Task: estimate the PET-OMAD-S (machine-learned potential) result for ZrMoCSn in Pmm2 (remark: without LO-TO splitting).
Answer: ω_max(Γ) 665 1/cm

Q: What does PET-OMat-S (machine-learned potential) give for YSc2In2N5 in R3m (remark: without LO-TO splitting)?
A: The ω_max(Γ) is 605 1/cm.

Task: estimate the MACE-MPA-0 (machine-learned potential) result for TiZr2HfSi4 in Pmm2, No. 25 (remark: without LO-TO splitting).
Answer: ω_max(Γ) 352 1/cm

Task: estimate the PET-OMat-S (machine-learned potential) result for LiCd in Fd-3m, No. 227 (at the lattice parameters of LiAl) (remark: without LO-TO splitting).
Answer: ω_max(Γ) 389 1/cm

Task: estimate the SevenNet-l3i5+D3(BJ) (machine-learned potential) result for Sr2TiPbO6 in I4/m, No. 87 (remark: without LO-TO splitting).
Answer: ω_max(Γ) 726 1/cm

Task: estimate the DFT (PBEsol) result for LaH2F in P6/mmm, No. 191 (-3% strain along the [11-20] axis, no transverse cell relaxation) (remark: without LO-TO splitting).
Answer: ω_max(Γ) 1193 1/cm

Task: estimate the DFT (PBEsol) result for SrS2 in I4/mcm, No. 140 (remark: without LO-TO splitting).
Answer: ω_max(Γ) 476 1/cm
Experiment gives SrS2 (C2/c) a highest zone-centre phonon of 474 cm⁻¹ (nanostructure, Raman).

Task: estimate the r2SCAN meta-GGA result for Mg2ZnO3 in P-3m1, No. 164 (uniaxial [0001] strain of -2.4%) (remark: without LO-TO splitting).
Answer: ω_max(Γ) 642 1/cm

Q: What does DFT (PBEsol) give for TaAs in I41md, No. 109 (-3% isotropic strain within the (110) plane) (remark: without LO-TO splitting)?
A: The ω_max(Γ) is 297 1/cm.
As measured, unstrained TaAs (non-centrosymmetric body-centred tetragonal, I41md) has a highest zone-centre phonon of 260.9 cm⁻¹ (single crystal, 300 K, polarized Raman scattering).

Q: What does DFT (PBE) give for AlGaZnO4 in R3m (remark: without LO-TO splitting)?
A: The ω_max(Γ) is 696 1/cm.

Task: estimate the PET-OMat-S (machine-learned potential) result for Ir2PtNiSi4 in Pm, No. 6 (remark: without LO-TO splitting).
Answer: ω_max(Γ) 443 1/cm

Q: What does MACE-MPA-0 (machine-learned potential) give for LaNaOS in P4/nmm (remark: without LO-TO splitting)?
A: The ω_max(Γ) is 484 1/cm.

Q: What does MACE-MPA-0 (machine-learned potential) give for PbCaTiSnO6 in F-43m, No. 216 (remark: without LO-TO splitting)?
A: The ω_max(Γ) is 783 1/cm.

Task: estimate the r2SCAN+rVV10 result for WMoS2Te2 in P-6m2, No. 187 (remark: without LO-TO splitting).
Answer: ω_max(Γ) 435 1/cm

Q: What does PBE+D3(BJ) give for BiSbSe2Te in R3m, No. 160 (remark: without LO-TO splitting)?
A: The ω_max(Γ) is 177 1/cm.
In experiments on it, the highest zone-centre phonon is 186.6 cm⁻¹ (5 K, polarised Raman scattering).

Task: estimate the r2SCAN meta-GGA result for hcp Pd in P63/mmc (remark: without LO-TO splitting).
Answer: ω_max(Γ) 213 1/cm

Task: estimate the DFT (PBE) result for ScCuOS in Pmm2 (remark: without LO-TO splitting).
Answer: ω_max(Γ) 440 1/cm

Task: estimate the DFT-LDA result for Ga4TeSeS2 in P3m1, No. 156 (remark: without LO-TO splitting).
Answer: ω_max(Γ) 331 1/cm

Task: estimate the PET-OMAD-S (machine-learned potential) result for Cd2HgS2Se in P3m1, No. 156 (remark: without LO-TO splitting).
Answer: ω_max(Γ) 280 1/cm

Task: estimate the PET-OMAD-S (machine-learned potential) result for HfTa4C5 in R-3m (remark: without LO-TO splitting).
Answer: ω_max(Γ) 689 1/cm

Q: What does SevenNet-0 (machine-learned potential) give for Ge2ZrSiO6 in P4/mmm (remark: without LO-TO splitting)?
A: The ω_max(Γ) is 961 1/cm.

Q: What does DFT-LDA give for PtS2 in P-3m1, No. 164 (remark: without LO-TO splitting)?
A: The ω_max(Γ) is 336 1/cm.
Experiment gives PtS2 (P-3m1) a highest zone-centre phonon of 343 cm⁻¹ (film, Raman).

Q: What does DFT (PBE) give for AuIn3 in P4/mmm, No. 123 (remark: without LO-TO splitting)?
A: The ω_max(Γ) is 97 1/cm.

Task: estimate the MACE-MPA-0 (machine-learned potential) result for In5AlPSb5 in Cm, No. 8 (remark: without LO-TO splitting).
Answer: ω_max(Γ) 288 1/cm